Be3Zn2SeTe4 (R3m) by PET-OMAD-S (machine-learned potential) (remark: without LO-TO splitting) → top zone-centre optical mode 517 cm^-1
hexagonal molybdenum phosphide, +3% equibiaxial strain in (11-20) by PET-OMat-S (machine-learned potential) (remark: without LO-TO splitting) → top zone-centre optical mode 373 cm^-1 [measured: unstrained MoP (P-6m2): highest zone-centre phonon 409 cm⁻¹ (single crystal, Raman at room temperature)]
Sn5C3 (I-42m) by PET-OMat-S+D3(BJ) (machine-learned potential) (remark: without LO-TO splitting) → top zone-centre optical mode 529 cm^-1
In3AlNP3 (Cm) by GFN1-xTB (tight binding) (remark: without LO-TO splitting) → top zone-centre optical mode 394 cm^-1
Al3BP3As (Pmm2), (001) in-plane biaxial strain of +1.5%, no out-of-plane cell relaxation by PBEsol (remark: without LO-TO splitting) → top zone-centre optical mode 620 cm^-1
CuAl4Si (I4_1/amd) by SevenNet-0 (machine-learned potential) (remark: without LO-TO splitting) → top zone-centre optical mode 315 cm^-1
BeCd2HgSe4 (Pmm2) by r2SCAN (remark: without LO-TO splitting) → top zone-centre optical mode 464 cm^-1
TiNiCuAl (F-43m), -0.5% biaxial strain in the (001) plane by EAM (force field) (remark: without LO-TO splitting) → top zone-centre optical mode 254 cm^-1
Mg2GeSiAs4 (I-4), on the lattice of Mg2SnSiAs4 by PBEsol (remark: without LO-TO splitting) → top zone-centre optical mode 353 cm^-1
Ag2CdGeCl6 (R3) by PBEsol (remark: without LO-TO splitting) → top zone-centre optical mode 249 cm^-1
KBaLaWO6 (F-43m) by PBEsol (remark: without LO-TO splitting) → top zone-centre optical mode 854 cm^-1
VPtGe (P21/m) by PET-OMat-S (machine-learned potential) (remark: without LO-TO splitting) → top zone-centre optical mode 291 cm^-1
Na2HgTe2 (I4/mmm) by PBEsol (remark: without LO-TO splitting) → top zone-centre optical mode 206 cm^-1
BaIrF6 (R-3m), +1.5% biaxial strain in the (11-20) plane, other dimensions held by SevenNet-l3i5 (machine-learned potential) (remark: without LO-TO splitting) → top zone-centre optical mode 568 cm^-1
PoCl (C2/m), +0.75% equibiaxial strain in (001) by rVV10 (remark: without LO-TO splitting) → top zone-centre optical mode 211 cm^-1
Cu2SnBr6 (R-3) by r2SCAN+D3(BJ) (remark: without LO-TO splitting) → top zone-centre optical mode 209 cm^-1
Pb2MgSnSe4 (P2/m), uniaxially strained by +2.25% along [010] by r2SCAN (remark: without LO-TO splitting) → top zone-centre optical mode 176 cm^-1
AuAlSe2 (P4_2/m) by PET-OMAD-S (machine-learned potential) (remark: without LO-TO splitting) → top zone-centre optical mode 411 cm^-1
Cu2ZnGeTe4 (I-42m), uniaxially strained by -1.5% along [100] by r2SCAN (remark: without LO-TO splitting) → top zone-centre optical mode 224 cm^-1
α-arsenic telluride (C2/m) by HSE06+D3 (remark: without LO-TO splitting) → top zone-centre optical mode 214 cm^-1 [measured: highest zone-centre phonon 200 cm⁻¹ (alpha, monoclinic, powder, 300 K, Raman spectroscopy)]
Hf2TaSe3Te3 (P3m1), -3% equibiaxial strain in (0001) by rVV10 (remark: without LO-TO splitting) → top zone-centre optical mode 227 cm^-1
Ba3Lu4O9 (R32), +1% biaxial strain in the (0001) plane by PBEsol (remark: without LO-TO splitting) → top zone-centre optical mode 664 cm^-1
PtAg3 (Pm-3m) by PET-MAD-S 1.6 (machine-learned potential) (remark: without LO-TO splitting) → top zone-centre optical mode 171 cm^-1
HfO2 (P42/nmc), +2.4% biaxial strain in the (100) plane by PBEsol (remark: without LO-TO splitting) → top zone-centre optical mode 661 cm^-1 [measured: unstrained HfO2 (P21/c): highest zone-centre phonon 773 cm⁻¹ (Raman scattering)]